Calculated properties

When ordered In₁.₅Al₁.₅N₂As [P3m1, No. 156] (biaxially strained by +1.5% in the (0001) plane) is calculated with MACE-MPA-0 (machine-learned potential), the atomic volume is 17.5 Å³ per atom.
We ran LDA on WC-type VN [P-6m2] and found that its atomic volume is 8.2 Å³ per atom. Experiment gives VN (Fm-3m) a volume of 8.77 Å³/atom (diffraction).
When Ga3AlSb4 [P3m1] is calculated with PBEsol, the atomic volume is 28.7 Å³ per atom.
When AlB₃N₄ [P-6m2, No. 187] (at p = 4 GPa) is calculated with GFN1-xTB (tight binding), the atomic volume is 9.8 Å³ per atom.